First-principles data

Crystal; Space group; System; lab value; Theory; Remark; Result
rhombohedral NiCu8Ga6; R-3; -; -; PET-OMat-S (machine-learned potential); -; "G_VRH 24.30 GPa; Young's modulus (Voigt–Reuss–Hill average) 67.38 GPa; c11 131.7 GPa; c12 78.69 GPa; c13 68.30 GPa; c33 207.1 GPa"
V3Mo; -; film with its surfaces parallel to the (100) planes, approx. thickness: 9 Å, orientation: {100} (parent cubic basis), substitution: Nb for outermost V; -; HISS; -; calculated band gap 0.00 eV
InGaAsSb; Pmm2; neutral As vacancy (site 1 of 3), 24-atom cell, from the pure elements; -; N12; doubtful: it includes the strain energy of another functional's geometry; energy of formation 2.23 eV
B2 ScAu; -; point defect Hf_Sc, 1 out of 16; -; DFT (r2SCAN); -; "length of lattice vector a 3.386 Å; mean dopant–neighbour distance over the 8 closest atoms 2.882 Å; relative change in volume per atom 0.154 %"
orthorhombic Zr5Ti3Au2Ag2; Imm2; -; -; DFT-PBEsol; -; "N(E) within ~0.4 eV of E_F 0.806 states/eV per atom; energy relative to the composition-weighted average of Zr4AuAg and Ti4AuAg in their P4/mmm forms 28.02 meV per atom"
monoclinic Pd5Zn6; C2/m; -; -; HISS; -; calculated band gap 0.00 eV
α-cristobalite silica; P41212; -; volume 14.35 Å³/atom (diffraction); hybrid DFT (HSE06); -; atomic volume 15.2 Å³/atom
trigonal Ta7BiGa4C4; P-3m1; dopants on mutually distant sites; -; SevenNet-l3i5 (machine-learned potential); -; pair interaction energy E_int (negative values indicate attraction) 0.131 eV
CsCl-type cobalt monosilicide; -; point defect Ti_Co, Ti doping level: 25%; -; PBEsol+SOC; -; "N(E) within ~0.4 eV of E_F 0.710 states/eV per atom; total spin moment m_s of the cell 1.101 μ_B; maximum local spin moment 0.397 μ_B; largest absolute orbital contribution to an atom's magnetic moment 0.021 μ_B"
cubic Ca3PBr3; Pm-3m; -; -; LC-ωPBE; -; calculated band gap 7.32 eV
cubic AgRa2ReS6; Fm-3m; -; -; DFT (r2SCAN); -; atomic volume 24.2 Å³/atom
monoclinic Ba3Ag2Sn2; C2/m; (010) facet, 7.4 Å slab; -; DFT (r2SCAN); -; calculated band gap 0.00 eV
monoclinic Rb4CaCdSn2; C2/m; -; -; WC; doubtful: it includes the strain energy of another functional's geometry; enthalpy of formation -0.17 eV per atom
Au2Ag7; P-31m; -; -; DFT (r2SCAN); -; "length of lattice vector a 5.024 Å; c lattice constant 7.131 Å"
tetragonal BeZnSn2As4; I-42m; neutral point defect Zn_Sn, vs. pure elements, 32 atoms/cell; -; hybrid DFT (HSE06); doubtful: it includes the strain energy of another functional's geometry; energy of formation 1.49 eV
Mg2Ir3Sb; -; film with its surfaces parallel to the (10-10) planes, ~8 Å thick, indexed on the ordered crystal's axes, outermost Mg replaced by Zn; -; HSEsol; -; N(E) within ~0.2 eV of E_F 0.437 states/eV per atom
trigonal ZrTi2Te6; P-31m; nanosheet, 2-layer slab; -; DFT (LDA); -; N(E) within ~0.2 eV of E_F 0.477 states/eV per atom
tetragonal CsLiCdTe2; I-4m2; -; -; MS-PBEl; -; direction-averaged hole mass m_h (harmonic mean) 0.553 m_0
Fe3Ge; Pm-3m; -; ordered moment 2.2 μB (for Fe, by magnetisation measurements); N12; -; "N(E) within ~0.4 eV of E_F 0.967 states/eV per atom; spin polarization near the Fermi level -57.11 %; maximum local spin moment 2.091 μ_B"
cubic MnRu2Sb; Fm-3m; point defect Fe_Mn, 1 out of 8; -; DFT-PBEsol; -; substitution energy E_sub 0.42 eV
tetragonal Au3In4Sn2; I-4m2; (100) facet, 9.3 Å slab; -; DFT (r2SCAN); -; calculated band gap 0.00 eV
GeC7; Cm; -; -; DFT (LDA); -; enthalpy of formation 0.72 eV per atom
orthorhombic Ag2Cd4InGaSe8; Amm2; -; -; AM05; doubtful: it includes the strain energy of another functional's geometry; energy relative to the composition-weighted average of AgCd2GaSe4 and AgCd2InSe4 in their I-42m forms 2.638 meV per atom
monoclinic SbVO4; P21/c; (001) facet, 10.3 Å slab; -; SevenNet-0 (machine-learned potential); not the ground state; γ_surf 0.91 J m⁻²